First-principles data

With GGA-PBEsol, we obtain for La4FeCuCo2Ge8 in Cm, no. 8 ((001) biaxial strain, ε = -4.5%) a volume per atom of 17.9 Å³/atom.

With r²SCAN, we obtain for Ti2SiMoC4 in P3m1, no. 156 ((0001) biaxial strain, ε = -1%) a volume per atom of 12.2 Å³/atom.

With HSE, we obtain for CrV3P4 in Pm (-2% biaxial strain in the (001) plane) a volume per atom of 12.3 Å³/atom.

Calculations on ScZr4TiGe4 (scandium zirconium titanium germanide) in P4/m, no. 83 with AM05 yield a volume per atom of 18.6 Å³/atom.

With MACE-MPA-0 (machine-learned potential), we obtain for Ce2MnIr4As3 in P-4m2 (remark: not the ground state) a volume per atom of 18.1 Å³/atom.

With r2SCAN+rVV10, we obtain for the Ta-W compound TaW2 in Fd-3m, no. 227 a volume per atom of 17.2 Å³/atom.

With r2SCAN+D3(BJ)-ATM, we obtain for Sr2Zr3O8 (strontium zirconium oxide) in C2/m, no. 12 a volume per atom of 15.3 Å³/atom.

Calculations on the Ti-Mo compound Ti3Mo5 in P4/mmm, no. 123 ((110) biaxial strain, ε = +1.2%) with r²SCAN yield a volume per atom of 15.8 Å³/atom.

With GGA-PBEsol, we obtain for FePt in R-3m a volume per atom of 13.5 Å³/atom. Measurements on FePt (P4/mmm) find a volume of 13.70 Å³/atom (diffraction).

With PET-MAD-S 1.6+D3(BJ) (machine-learned potential), we obtain for Y2H2FBr3 in P3m1, no. 156 a volume per atom of 19.1 Å³/atom.

Calculations on PdZn in Pmmn with SCAN+rVV10 yield a volume per atom of 14.0 Å³/atom. When PdZn (P4/mmm) is measured, the volume is 14.06 Å³/atom (diffraction).

Calculations on Ag2GeS3 in Cmc2_1, no. 36 (under uniaxial strain of -3.6% in the [010] direction) with PET-MAD-S 1.6 (machine-learned potential) yield a volume per atom of 22.2 Å³/atom. As measured, unstrained Ag2GeS3 (Cmc21) has a volume of 22.06 Å³/atom (diffraction).

Calculations on ScTi2Cr3 in P4/mmm with SevenNet-l3i5 (machine-learned potential) yield a volume per atom of 15.1 Å³/atom.

Calculations on CsVN2 (cesium vanadium nitride) in Fd-3m, no. 227 (under uniaxial strain of -1% in the [110] direction) with HSE yield a volume per atom of 17.7 Å³/atom.

With HISS+SOC, we obtain for the Ta-Ir-Rh compound Ta6IrRh in Pm-3, no. 200 a volume per atom of 16.8 Å³/atom.

With r2SCAN+D3(BJ), we obtain for C4H8N2O2Se in P-1, no. 2 a volume per atom of 9.6 Å³/atom.

With BEEF-vdW, we obtain for ZrSnS2Te2 in P-3m1 a volume per atom of 30.3 Å³/atom.

With PET-OMat-S (machine-learned potential), we obtain for LaGa3 in I4/mmm a volume per atom of 22.2 Å³/atom.

With GGA-PBEsol, we obtain for Sc5SeS4 in Immm, no. 71 (under uniaxial strain of -1% in the [100] direction) a volume per atom of 17.5 Å³/atom.

With SOGGA, we obtain for Cu2CdSnTe4 in I-42m (+1.5% uniaxial strain along [100]) a volume per atom of 29.2 Å³/atom.

With GGA-PBEsol, we obtain for chalcopyrite CdSnAs2 in I-42d a volume per atom of 27.9 Å³/atom.

Calculations on the Mn-Pd compound MnPd in P4/mmm, no. 123 ((001) biaxial strain, ε = +3%) with GGA-PBEsol (remark: not the ground state) yield a volume per atom of 14.4 Å³/atom. Experimentally, unstrained MnPd (P4/mmm) has a volume of 14.84 Å³/atom (diffraction).

Calculations on antipolar orthorhombic hafnium(IV) oxide with r²SCAN yield a volume per atom of 10.9 Å³/atom. As measured, it has a volume of 11.04 Å³/atom (diffraction).

With GGA-PBEsol, we obtain for the Fe-Au-Pd-Ni compound Fe2AuPdNi4 in P4/mmm, no. 123 a volume per atom of 12.1 Å³/atom.

Calculations on Cu2ZnSnSe4 in Pmn21 with r²SCAN yield a volume per atom of 23.1 Å³/atom. Experiment gives Cu2ZnSnSe4 (I-42m) a volume of 22.93 Å³/atom (diffraction).

With r²SCAN, we obtain for NiCu2 in C2/m (at 16 GPa) a volume per atom of 10.3 Å³/atom.

With GGA-PBEsol, we obtain for PbTi3O7 (lead titanium oxide) in P2_1/m, no. 11 a volume per atom of 12.0 Å³/atom.

Calculations on PtV2S6 (platinum vanadium sulfide) in C2/m, no. 12 (under uniaxial strain of -2% in the [010] direction) with r2SCAN+D3(BJ) yield a volume per atom of 17.1 Å³/atom.

With r²SCAN, we obtain for Mg2BiSbO6 in R-3 a volume per atom of 12.6 Å³/atom.

With HISS, we obtain for PbRu2S6 (lead ruthenium sulfide) in P-31m, no. 162 (under 6 GPa) a volume per atom of 17.5 Å³/atom.

With LDA, we obtain for GaAlBSb3 in Cm a volume per atom of 24.1 Å³/atom.

Calculations on Hg4STe3 in P-43m (+1.5% biaxial strain in the (001) plane) with GAM yield a volume per atom of 36.9 Å³/atom.